Within PET-MAD-S 1.6+D3(BJ) (machine-learned potential), GeC7 [P-43m] is found to have an average volume per atom of 7.1 Å³ per atom. Pb2ScNbO6 (lead scandium niobate) [Pmm2] was studied in PBEsol, where its E_f equals -2.38 eV/atom. Experimentally, WSe2 (P63/mmc) has a volume of 20.26 Å³/atom (diffraction). 2H-WSe2 [P63/mmc] was studied in r2SCAN+rVV10, where its average volume per atom equals 20.7 Å³ per atom. Within PBEsol, HfNb2N3 [P-3m1] is found to have a density of states within about 0.2 eV of the Fermi energy of 0.452 states/eV per atom.